{"formula": "monoclinic Sc3Ti2TaN6", "sg": "C2/m", "case": "neutral Sc-on-Ti antisite defect, 36-atom supercell", "xc": "r2SCAN", "mean outward shift of the defect site's first shell of neighbours [Å]": 0.039, "largest shift of a host atom [Å]": 0.043}
{"formula": "Sr4SbP2", "sg": "I-42d", "case": "Ge substituting for Sb, 1 in 4", "xc": "r2SCAN", "lattice constant a [Å]": 9.541, "lattice constant c [Å]": 9.414, "mean distance from the doped site to its 8 nearest neighbours [Å]": 3.369, "change in volume per atom [%]": -0.911}
{"formula": "La6SiGe2Se3", "sg": "P-1", "case": "Sn substituting for Ge, 1 in 6", "xc": "PET-OMat-S (machine-learned potential)", "substitution energy [eV]": 0.47}
{"formula": "orthorhombic Ba3InSe4Br", "sg": "Fmmm", "case": "I incorporated on the Br sublattice, substitution level 1/4", "xc": "r2SCAN+D3(BJ)-ATM", "substitution energy [eV]": 0.84}
{"formula": "monoclinic Ti4GaGe7", "sg": "C2", "xc": "HSE06", "density of states within about 0.4 eV of the Fermi level [states/eV per atom]": 0.213}
{"formula": "rhombohedral Cr2TiTa2C5", "sg": "R3m", "case": "Nb incorporated on the Ti sublattice, substitution level 1/4", "xc": "r2SCAN", "remark": "not the ground state; doubtful: two programs disagree under PBEsol", "net spin moment of the cell [μB]": 18.46}
{"formula": "cubic AuAg7", "sg": "Fm-3m", "case": "neutral interstitial O, 32-atom supercell", "xc": "mBEEF", "remark": "doubtful", "density of states within about 0.4 eV of the Fermi level [states/eV per atom]": 0.275}
{"formula": "CuZn2Al", "sg": "I4/mmm", "case": "neutral Cu vacancy, 36-atom cell, from the pure elements", "xc": "HSE06", "remark": "doubtful: it includes the strain energy of another functional's geometry", "defect formation energy [eV]": 0.43}
{"formula": "orthorhombic Ca2Pt2Sn", "sg": "Immm", "xc": "r2SCAN", "density of states within about 0.2 eV of the Fermi level [states/eV per atom]": 0.478}
{"formula": "SrPdPO5", "sg": "C2/c", "case": "Ir substituting for Pd, 1 in 4", "xc": "r2SCAN", "remark": "doubtful: two programs disagree under PBEsol", "net spin moment of the cell [μB]": 1, "largest spin moment on one atom [μB]": 0.274}
{"formula": "(100)-oriented tetragonal FeIr2Rh surface", "sg": "I-4m2", "case": "film thickness 7.5 Å", "xc": "r2SCAN", "net moment [μB/atom]": 1.02}
{"formula": "MgPd5", "sg": "R32", "case": "Au substituting for Pd (next to 2 Mg and 10 Pd), 1 in 20", "xc": "r2SCAN-L", "density of states within about 0.4 eV of the Fermi level [states/eV per atom]": 1.191}
{"formula": "(110)-oriented monoclinic CsK4H5 surface", "sg": "C2/m", "case": "film thickness 11.5 Å", "xc": "r2SCAN+SOC", "ionization energy [eV]": 3.46}
{"formula": "tetragonal Sn2TiO4", "sg": "P4_2/mbc", "case": "Ir incorporated on the Sn sublattice, substitution level 1/8", "xc": "MS-B86bl", "net spin moment of the cell [μB]": 0.999, "largest spin moment on one atom [μB]": 0.697}
{"formula": "monoclinic CuNiZn2Ge", "sg": "P2/m", "xc": "HSEsol", "density of states within about 0.4 eV of the Fermi level [states/eV per atom]": 0.204}
{"formula": "orthorhombic platinum silicide", "sg": "Pnma", "case": "Zr incorporated on the Pt sublattice, dopant: Zr, 25%", "xc": "r2SCAN+SOC", "density of states within about 0.4 eV of the Fermi level [states/eV per atom]": 0.433}
{"formula": "tetragonal LiAl4InS4Se4", "sg": "P-42m", "xc": "SCAN+rVV10", "remark": "doubtful: it includes the strain energy of another functional's geometry", "energy of formation [eV/atom]": -1.12}
{"formula": "Gd3Ni3Al2Ga", "sg": "Amm2", "xc": "SevenNet-0 (machine-learned potential)", "energy of formation [eV/atom]": -0.62}
{"formula": "tetragonal VMo7", "sg": "P4/mmm", "case": "Fe incorporated on the Mo sublattice (site 2 of 4), substitution level 1/28", "xc": "r2SCAN", "density of states within about 0.4 eV of the Fermi level [states/eV per atom]": 0.549, "spin polarisation near the Fermi level [%]": 6.15, "net spin moment of the cell [μB]": 2.911, "largest spin moment on one atom [μB]": 2.825}
{"formula": "GaAl2As2Sb", "sg": "Imm2", "xc": "PBEsol", "transverse speed of sound in a polycrystal [km/s]": 2.869, "elastic Debye temperature [K]": 325.8}
{"formula": "tetragonal HoRh2B2C", "sg": "I4/mmm", "xc": "PBEsol", "remark": "not the ground state", "net moment [μB/atom]": 0.64}
{"formula": "monoclinic HfZr2NbZn8", "sg": "Cm", "case": "neutral Zr vacancy (next to 1 Nb, 12 Zn and 3 Zr), 36-atom supercell", "xc": "PBEsol", "density of states within about 0.4 eV of the Fermi level [states/eV per atom]": 0.804}
{"formula": "tetragonal Nb2TaVGe4Sb4", "sg": "I4mm", "xc": "PET-OMat-S (machine-learned potential)", "transverse speed of sound in a polycrystal [km/s]": 2.875, "elastic Debye temperature [K]": 355.6}
{"formula": "monoclinic Ta2WS5Se", "sg": "Cm", "case": "two-dimensional (2D) nanosheet, 2-layer stack", "xc": "r2SCAN-L", "remark": "doubtful", "work function [eV]": 5.76}
{"formula": "(100)-oriented tetragonal Cs3ReO4 surface", "sg": "I-42m", "case": "film thickness 16.8 Å", "xc": "MS-B86bl", "electron affinity [eV]": 1.62}
{"formula": "(100)-oriented tetragonal SrIr2Si2 surface", "sg": "I4/mmm", "case": "film thickness 12.3 Å", "xc": "HSE06", "remark": "doubtful: it includes the strain energy of another functional's geometry", "surface energy [J/m2]": 1.78}
{"formula": "orthorhombic PdAl3", "sg": "Pnma", "case": "neutral Al vacancy (site 2 of 2), 32-atom supercell", "xc": "r2SCAN+SOC", "density of states within about 0.4 eV of the Fermi level [states/eV per atom]": 0.291}
{"formula": "tetragonal PtAu2", "sg": "I4/mmm", "case": "Fe incorporated on the Pt sublattice, substitution level 1/9", "xc": "BLYP", "spin polarisation near the Fermi level [%]": -21.70, "largest spin moment on one atom [μB]": 3.317}
{"formula": "(010)-oriented monoclinic KZrSe2F surface", "sg": "P2_1/m", "case": "film thickness 3.8 Å", "xc": "r2SCAN+SOC", "remark": "doubtful: it includes the strain energy of another functional's geometry", "surface energy [J/m2]": 0.40}
{"formula": "orthorhombic MgSiN2", "sg": "Pna21", "xc": "HSE06", "lattice constant a [Å]": 5.267, "lattice constant b [Å]": 6.448, "lattice constant c [Å]": 4.980, "experiment": "a = 5.272, b = 6.473, c = 4.986 Å (300 K, time-of-flight neutron powder diffraction, on the paper's own axes)"}
{"formula": "(110)-oriented tetragonal Ta4WMo surface", "sg": "P4/mmm", "case": "film thickness 9.1 Å", "xc": "HSE06", "calculated band gap [eV]": 0.00}
{"formula": "rhombohedral SrNiSi2", "sg": "R-3m", "xc": "TM", "remark": "doubtful: it includes the strain energy of another functional's geometry", "energy of formation [eV/atom]": -0.60}